Calculated properties

LiNbO3-type MgTiO3 [R3c], Ir substituting for Ti, 7.14% Ir by DFT-r2SCAN -> total spin magnetic moment of the cell 1 Bohr magnetons, largest atomic spin magnetic moment 0.539 Bohr magnetons
24R-silicon carbide, substitutional Li impurity at the Si site (LiSi) (site 4 of 8), dopant: Li, 3.12% by TM (remark: doubtful: the moment doesn't fit the electron count, so bands are partly filled on this k-mesh) -> calculated largest gap near E$_{F}$ 0.290 eV, calculated occupied-unoccupied gap 0.000 eV [measured: undoped SiC (24-layer polytype, R3m): band gap = 2.73 eV (optical)]
Ti$_{2}$AgCu$_{3}$ [#156], (11$\bar{2}$0) facet, 6.7 Å slab by vdW-DF2 -> density of states N(E) averaged over approximately E$_{F}$ ± 0.2 eV 0.920 states/eV per atom
MgZn$_{2}$S$_{2}$Se [#44] by SOGGA -> atomic volume 21.2 Å³ per atom